Calculated properties

C10H14O4Pt (P-1, triclinic)
functional: PET-OMAD-S+D3(BJ) (machine-learned potential)
V/N: 8.8 A^3/atom
experiment: volume = 9.54 Å³/atom (200 K, diffraction)

Ru6Cu2IrCo6 (Cm), +0.8% uniaxial strain along [001]
functional: DFT (r2SCAN)
remark: not the ground state
a: 4.550 angstrom
b lattice parameter: 7.865 angstrom
unit-cell edge length c: 10.76 angstrom
crystal density: 11.15 g/cm³
mean nearest-neighbour (NN) spacing: 2.577 angstrom
shortest Co nearest-neighbour distance: 2.553 angstrom

Ta4CoCu3Al4 (Amm2), at 5 GPa
functional: MACE-MPA-0 (machine-learned potential)
V/N: 14.1 A^3/atom

Ba2Bi2O7 (Imma, orthorhombic)
functional: DFT-PBEsol
V/N: 16.3 A^3/atom